Computed values

When MgSc$_2$ZrO in P4/mmm is calculated with RPA@r2SCAN, the ΔH$_f$ is -1.22 eV/atom. We ran MS-B86bl on ZrFe$_5$B$_2$ in Immm (remark: doubtful: it includes the strain energy of another functional's geometry) and found that its ΔH$_f$ is -0.35 eV/atom. We ran HSE on NbAg$_2$ in Immm and found that its ΔH$_f$ is 0.35 eV/atom. We ran SevenNet-0 (machine-learned potential) on GdCN$_2$F in Cmcm and found that its ΔH$_f$ is -1.69 eV/atom. We ran SCAN+rVV10 on Bi2TaVO8 in P2/c (remark: doubtful: it includes the strain energy of another functional's geometry) and found that its ΔH$_f$ is -2.18 eV/atom. When TaMoSi in Pnma is calculated with WC (remark: doubtful: it includes the strain energy of another functional's geometry), the ΔH$_f$ is -0.49 eV/atom. When LaCoSb$_2$ in P4/nmm is calculated with MACE-MPA-0 (machine-learned potential), the ΔH$_f$ is -0.67 eV/atom. We ran r2SCAN+D3(BJ) on Ag$_2$Bi$_2$ZrO$_4$Se$_2$ in I4/mmm and found that its ΔH$_f$ is -1.52 eV/atom. When Zr$_2$TiWN$_4$ in C2/m is calculated with OFR2 (remark: doubtful: it includes the strain energy of another functional's geometry), the ΔH$_f$ is -1.51 eV/atom. We ran LDA on Fe$_2$Co$_3$Ge in P$\bar{3}$m1 (remark: doubtful: it includes the strain energy of another functional's geometry) and found that its ΔH$_f$ is -0.10 eV/atom. We ran r2SCAN+D3(BJ) on MgCu$_2$ZnO$_4$ in Pmm2 and found that its ΔH$_f$ is -1.46 eV/atom. We ran GGA-PBEsol on MoV$_3$S$_6$Se$_2$ in C2/m and found that its ΔH$_f$ is -0.76 eV/atom. We ran LDA on HfSnMnN in Cmcm (remark: doubtful: it includes the strain energy of another functional's geometry) and found that its ΔH$_f$ is -0.23 eV/atom. We ran LDA on Ni2AuIn in F-43m and found that its ΔH$_f$ is 0.00 eV/atom. We ran r²SCAN on SrIn2O4 in Ama2 and found that its ΔH$_f$ is -2.03 eV/atom. When Ce$_2$AgAuSi$_2$ in P3m1 is calculated with MACE-MPA-0 (machine-learned potential), the ΔH$_f$ is -0.59 eV/atom. When In$_6$AlSb$_7$ in R3 is calculated with r²SCAN, the ΔH$_f$ is -0.24 eV/atom. We ran r²SCAN on Al$_6$As$_3$Sb$_2$Bi in C2/m and found that its ΔH$_f$ is -0.07 eV/atom. We ran HSE on CoNiAs in P$\bar{6}$2m (remark: doubtful: it includes the strain energy of another functional's geometry) and found that its ΔH$_f$ is -0.07 eV/atom. When Hf6AlGaN in F-43m is calculated with GGA-PBEsol, the ΔH$_f$ is -0.62 eV/atom. We ran r²SCAN on Pd$_6$AlSb in Cmmm and found that its ΔH$_f$ is -0.51 eV/atom. We ran GGA-PBEsol on MnCo$_2$Al in P4$_2$/mmc and found that its ΔH$_f$ is -0.31 eV/atom. Experiment gives MnCo2Al (alloy, Pm-3m) a formation enthalpy of -110.4 kJ/mol (298 K, high-temperature direct synthesis calorimetry). We ran WC on Cd4Te2SSe in Cm (remark: doubtful: it includes the strain energy of another functional's geometry) and found that its ΔH$_f$ is -0.46 eV/atom. When SnSe (tin monoselenide) in Imm2 is calculated with GAM (remark: doubtful: it includes the strain energy of another functional's geometry), the ΔH$_f$ is -0.26 eV/atom. Experimentally, SnSe (Pnma) has a formation enthalpy of -94.1 kJ/mol (298 K).